DFT results

GeSiO4 [Cmmm] was studied in HSE06@PBE, where its theoretical band gap equals 5.05 eV.
Within PBE, Ga2AlP2As [P3m1] is found to have a lattice constant a of 3.947 Å, a lattice constant c of 19.34 Å, a density of 3.859 g/cm³ and a mean distance to the nearest neighbour of 2.399 Å.
Within PET-OMat-S (machine-learned potential), Hf1 O8 Ti1 Zr2 [I-42m, #121] ((001)-plane biaxial strain: +1.5%) is found to have an energy relative to the unstrained cell of 7.250 meV/atom and a mean in-plane stress, positive in tension of 6.772 GPa.
Within PBEsol, SrSc2TiO6 [Imm2] is found to have a hole mass (harmonic mean over directions) of 1.615 m_e, a shear modulus (Hill average) of 51.16 GPa, a Young's modulus (Hill average) of 135.9 GPa, a Poisson's ratio (Hill average) of 0.328 and a longitudinal speed of sound in a polycrystal of 6.774 km/s.
Se4 Sn1 Zn3 [P4/mmm, #123] was studied in PBE, where its volume equals 21.5 Å³ per atom.
Hg1 Mg1 Te3 Zn1 [C222₁, #20] was studied in SevenNet-l3i5+D3(BJ) (machine-learned potential), where its shear modulus (Hill average) equals 13.50 GPa, its Young's modulus (Hill average) equals 36.50 GPa, its highest zone-centre vibration of the computed cell equals 260.8 cm⁻¹ and its energy relative to the Imm2 order equals 0.388 meV/atom.
Au1 Cu1 O2 [R-3m, #166] (in the unit cell of CuInO₂) was studied in PBE, where its density of states within about 0.2 eV of the Fermi level equals 0.677 states/eV per atom and its mean Fermi velocity equals 2.364 10⁵ m/s.
Ge3Cl8 [P21/c] was studied in LDA, where its theoretical smallest direct gap equals 1.483 eV.
Cs2 S3 [Cmc2₁, #36] was studied in MACE-MPA-0 (machine-learned potential), where its shear modulus (Hill average) equals 4.19 GPa, its Young's modulus (Hill average) equals 11.31 GPa, its Poisson's ratio (Hill average) equals 0.350, its longitudinal speed of sound in a polycrystal equals 2.360 km/s, its transverse speed of sound in a polycrystal equals 1.133 km/s and its elastic Debye temperature equals 114.0 K.
Bi1 Sb3 Se2 Te4 [Cm, #8] ((001)-plane biaxial strain: +1.6%) was studied in MACE-MPA-0 (machine-learned potential), where its volume equals 34.3 Å³ per atom.
Within MACE-MPA-0 (machine-learned potential), Pb3 Se2 Te1 [P-3m1, #164] ((0001)-plane biaxial strain: -1.5%) is found to have a lowest optical phonon at the zone centre (negative if imaginary) of 38.16 cm⁻¹.
Within PET-OMAD-S (machine-learned potential), Al1 In1 P1 Sb1 [Pmm2, #25] is found to have a bulk modulus of 58 GPa.
Ba2 O6 Sn1 Zr1 [I4/m, #87] (in the unit cell of Sr₂ZrSnO₆) was studied in HSE06@PBE, where its theoretical band gap equals 6.53 eV. When unstrained BaZr0.5Sn0.5O3 (alloy, Pm-3m) is measured, the band gap is 4.2 eV (UV-vis diffuse reflectance at room temperature).
A 2D sheet of S1 Se1 Sn1 was studied in LDA, where its theoretical smallest direct gap equals 0.875 eV.
Cs1 F3 Mg1 [Pm-3m, #221] was studied in HSE06@PBE, where its theoretical smallest direct gap equals 9.146 eV.
Within LDA, SnSi4C5 [R3m] is found to have a theoretical smallest direct gap of 2.725 eV.
MnFePdNi5 [P4/mmm] (+1.6% biaxial strain in the (100) plane) was studied in MACE-MPA-0 (machine-learned potential), where its energy relative to the unstrained cell equals 4.642 meV/atom and its mean in-plane stress, positive in tension equals 3.748 GPa.
Within PET-MAD-S 1.6 (machine-learned potential), Al1 As4 In5 P2 [Pm, #6] ((001)-plane biaxial strain: -1.6%) is found to have an energy relative to the unstrained cell of 5.501 meV/atom and a mean in-plane stress, positive in tension of -2.114 GPa.
Cu1 In1 Te2 [P3m1, #156] was studied in PBE (remark: doubtful), where its density equals 5.793 g/cm³. Experiment gives Cu1 In1 Te2 (chalcopyrite, I-42d) a density of 6.1 g/cm³.
BaHgO2 [R-3m] (+1.6% uniaxial strain along [1-100]) was studied in LDA, where its volume equals 22.0 Å³ per atom. When unstrained BaHgO2 (P6322) is measured, the volume is 20.59 Å³/atom (diffraction).
Within LDA, CaF2-type CoSi₂ ((110)-plane biaxial strain: -1.6%) (remark: without LO-TO splitting) is found to have a highest zone-center phonon of 372 cm⁻¹.
TiNbSi2 [Pmmm] was studied in LDA, where its lowest optical phonon at the zone centre (negative if imaginary) equals -74.26 cm⁻¹.
Within PBEsol, Al1 Ga1 N1 P1 [Cm, #8] (-3% biaxial strain in (010), no Poisson relaxation) is found to have a hole mass (harmonic mean over directions) of 0.314 m_e and a mean in-plane stress, positive in tension of -8.811 GPa.
Cu1 Pt1 Sn2 [Pnnm, #58] ((001)-plane biaxial strain: -1.5%) was studied in PET-OMAD-S (machine-learned potential), where its energy relative to the unstrained cell equals 4.347 meV/atom and its mean in-plane stress, positive in tension equals -2.501 GPa.